{"formula": "rhombohedral Tl₂Ta₃S₆", "sg": "R32, #155", "xc": "HSE06 hybrid DFT", "D(E) averaged from about 0.4 eV below to about 0.4 eV above E_F [states/eV per atom]": 0.208}
{"formula": "orthorhombic PdZrGe", "sg": "Pnma, #62", "xc": "HSE06 hybrid DFT", "isotropic shear modulus μ (Hill approximation) [GPa]": 87.63, "VRH-averaged elastic modulus E [GPa]": 222.8, "Poisson's ratio (Hill)": 0.271, "speed of sound (longitudinal, polycrystalline) [km/s]": 5.637, "transverse elastic wave velocity in the polycrystal [km/s]": 3.158, "Debye temperature (elastic) [K]": 406.8}
{"formula": "orthorhombic MgAsP", "sg": "C222, #21", "case": "+2.25% shear strain between [001] and [010]", "xc": "AK13", "median optical transition energy [eV]": 5.080}
{"formula": "tetragonal CuFeTa₂", "sg": "P4/mmm, #123", "case": "on the lattice of Hf2FeCu", "xc": "r2SCAN meta-GGA", "mean distance to the closest neighbouring atom [Å]": 2.729, "mean distance between the tantalum site and the 14 closest atoms [Å]": 2.931}
{"formula": "monoclinic Al₄InBP₆", "sg": "Cm, #8", "xc": "GGA-PBEsol", "theoretical smallest valence-to-conduction band gap at the same k-point [eV]": 0.687}
{"formula": "TaCr2", "sg": "Fd-3m", "experiment": "TaCr2 (P63/mmc): volume = 14.11 Å³/atom (diffraction)", "xc": "r2SCAN meta-GGA", "atomic volume [Å^3/atom]": 14}
{"formula": "cinnabar-type HgTe", "case": "-1.2% uniaxial strain along [0001]", "xc": "r2SCAN meta-GGA", "median optical transition energy [eV]": 2.972, "E_strain [meV atom⁻¹]": 0.459, "σ_uniaxial (tensile > 0) [GPa]": -0.359}
{"formula": "tetragonal HgK₂SiTe₄", "sg": "I4̄2m, #121", "xc": "HSE06 hybrid DFT", "atomic volume [Å^3/atom]": 34}
{"formula": "PbMnZnF6", "sg": "P312", "xc": "GGA-PBEsol", "E_f [eV/atom]": -2.3}
{"formula": "orthorhombic Y₂In₂B₃N₇", "sg": "Imm2, #44", "xc": "PET-OMat-S (machine-learned potential)", "E_f [eV/atom]": -0.3}
{"formula": "SrZrN2", "sg": "I-42d", "case": "at 3 GPa", "xc": "HSE06 hybrid DFT", "atomic volume [Å^3/atom]": 17}
{"formula": "orthorhombic Ag₂LiCl₃", "sg": "Cmmm, #65", "xc": "r2SCAN meta-GGA", "theoretical E_g [eV]": 1.7}
{"formula": "hexagonal FeB", "sg": "P6̄m2, #187", "case": "-0.75% uniaxial strain along [1-100]", "experiment": "unstrained FeB (Pnma): volume = 8.23 Å³/atom (300 K, diffraction)", "xc": "HSE06 hybrid DFT", "atomic volume [Å^3/atom]": 8}
{"formula": "rhombohedral Y₃C₂", "sg": "R3̄m, #166", "case": "-0.8% biaxial strain in the (11-20) plane", "xc": "GGA-PBEsol", "D(E) averaged from about 0.2 eV below to about 0.2 eV above E_F [states/eV per atom]": 0.387, "E_strain [meV atom⁻¹]": 1.079, "average in-plane stress (tensile positive) [GPa]": -1.030}
{"formula": "YPd", "sg": "Cmcm", "xc": "HSE06 hybrid DFT", "D(E) averaged from about 0.2 eV below to about 0.2 eV above E_F [states/eV per atom]": 0.557, "average Fermi velocity [10⁵ m/s]": 5.857}
{"formula": "orthorhombic AlAgO₂", "xc": "HSE06 hybrid DFT", "electron effective mass [mₑ]": 0.38}
{"formula": "VRh8", "sg": "I4/mmm", "xc": "GGA-PBEsol", "atomic volume [Å^3/atom]": 13}
{"formula": "Al3PAs2", "sg": "P-3m1", "xc": "r²SCAN+D3(BJ)", "remark": "doubtful", "D(E) averaged from about 0.2 eV below to about 0.2 eV above E_F [states/eV per atom]": 0.319}
{"formula": "cubic Cu₃CdO₄", "sg": "Pm3̄n, #223", "xc": "BEEF-vdW", "remark": "doubtful: it includes the strain energy of another functional's geometry", "E_f [eV/atom]": -0.7}
{"formula": "tetragonal GeI₄", "sg": "I4̄2m, #121", "case": "at 6 GPa", "experiment": "GeI4 (Pa-3) at ambient pressure: volume = 42.02 Å³/atom (diffraction)", "xc": "HSE06+D3", "atomic volume [Å^3/atom]": 32}
{"formula": "Fe3Ni5", "sg": "P4/mmm", "xc": "mBEEF", "D(E) averaged from about 0.2 eV below to about 0.2 eV above E_F [states/eV per atom]": 0.605, "spin polarization near E_F [%]": -55.63, "maximum atom-resolved spin moment [μB]": 2.916}
{"formula": "tetragonal Sc₂ZnGeN₄", "sg": "I4̄2m, #121", "case": "on the lattice of ZnGa2GeN4", "xc": "PET-OMat-S (machine-learned potential)", "bulk modulus K [GPa]": 227}
{"formula": "cubic GaIr₇", "sg": "Fm3̄m, #225", "xc": "rev-vdW-DF2", "remark": "doubtful", "D(E) averaged from about 0.2 eV below to about 0.2 eV above E_F [states/eV per atom]": 0.825}
{"formula": "orthorhombic HfLu₃N₄", "sg": "Cmmm, #65", "xc": "r2SCAN meta-GGA", "E_f [eV/atom]": -2.1}